Simulation summary

[r²SCAN+rVV10] NaCuAl2Te4 (I-4): average volume per atom = 30.1 A^3/atom
[r²SCAN] monoclinic NaBiO2 (C2/c): average volume per atom = 15.5 A^3/atom; vs experiment: volume = 15.60 Å³/atom (diffraction)
[r²SCAN] orthorhombic MgMnGe (Pnma): average volume per atom = 17.5 A^3/atom; vs experiment: MgMnGe (P4/nmm): volume = 17.21 Å³/atom (diffraction)
[r²SCAN] Ti20Ge9Sb3 (Pm): average volume per atom = 16.7 A^3/atom
[r²SCAN+rVV10] LiLa3Y3Al3Se14 (P3): average volume per atom = 24.4 A^3/atom
[r²SCAN] orthorhombic V7WO16 (Fmmm): average volume per atom = 10.0 A^3/atom
[r²SCAN+D4] monoclinic Bi2S3 (bismuth sulfide) (C2/m): average volume per atom = 27.4 A^3/atom; vs experiment: Bi2S3 (Pnma): volume = 25.36 Å³/atom (diffraction)
[r²SCAN+rVV10] hexagonal Sm6Ni20As13 (P-6): average volume per atom = 14.7 A^3/atom
[r²SCAN] triclinic BaLaY3Si3O13 (P-1): average volume per atom = 13.2 A^3/atom
[PBEsol] orthorhombic ScGaO3 (Pna21): average volume per atom = 11.2 A^3/atom
[r²SCAN+U] orthorhombic AlIr5V6O24 (Cmm2): average volume per atom = 10.1 A^3/atom
[r²SCAN+rVV10] SnSb2Te4 (R-3m): average volume per atom = 32.5 A^3/atom; vs experiment: volume = 31.94 Å³/atom (diffraction)
[r²SCAN+rVV10] five-layer Aurivillius Sr2Bi4Ti5O18 (Aea2): average volume per atom = 12.4 A^3/atom
[r²SCAN+D4] NiAs-type titanium monoselenide: average volume per atom = 17.8 A^3/atom; vs experiment: volume = 17.06 Å³/atom (diffraction)
[r²SCAN] hexagonal LaHS (P-6m2): average volume per atom = 18.4 A^3/atom
[r²SCAN] Fe5AlB2 (I4/mcm): average volume per atom = 10.2 A^3/atom
[r²SCAN] Sc3PtAu2Si2Sb (Imm2): average volume per atom = 20.1 A^3/atom
[r²SCAN+rVV10] hexagonal ordered RbCuSe0.5S0.5 (P-6m2): average volume per atom = 24.2 A^3/atom
[r²SCAN] cubic Sc3HfN4 (Pm-3m): average volume per atom = 11.4 A^3/atom
[r²SCAN+rVV10] RbK2InSb2 (Ibam), no spin: average volume per atom = 41.0 A^3/atom
[r²SCAN] monoclinic Cs2BiVO6 (P21/m): average volume per atom = 20.4 A^3/atom
[HSE06] rhombohedral Mg3V2O8 (magnesium orthovanadate) (R-3m): average volume per atom = 10.9 A^3/atom
[r²SCAN] trigonal ordered Cs1.5Na0.5WO3S (P-3m1): average volume per atom = 23.9 A^3/atom
[r²SCAN] tetragonal MnCu7 (I4/mmm): average volume per atom = 11.9 A^3/atom
[rev-vdW-DF2] trigonal Bi7Te10I (P3m1): average volume per atom = 35.4 A^3/atom
[r²SCAN] monoclinic CaLu3AlSiO9 (P21/c): average volume per atom = 12.9 A^3/atom
[r²SCAN] Nb12PtGe3 (Fm-3): average volume per atom = 17.1 A^3/atom
[r²SCAN] orthorhombic CePd6O8 (Immm): average volume per atom = 12.8 A^3/atom
[r²SCAN] hexagonal ScMo2B4P (P-6m2): average volume per atom = 10.5 A^3/atom
[r²SCAN] tetragonal La2SnTe (P4/mmm): average volume per atom = 35.1 A^3/atom
[r²SCAN] TiRu3O8 (P21/c): average volume per atom = 10.6 A^3/atom
[r²SCAN+rVV10] PtTe (R-3m): average volume per atom = 23.0 A^3/atom; vs experiment: volume = 22.65 Å³/atom (diffraction)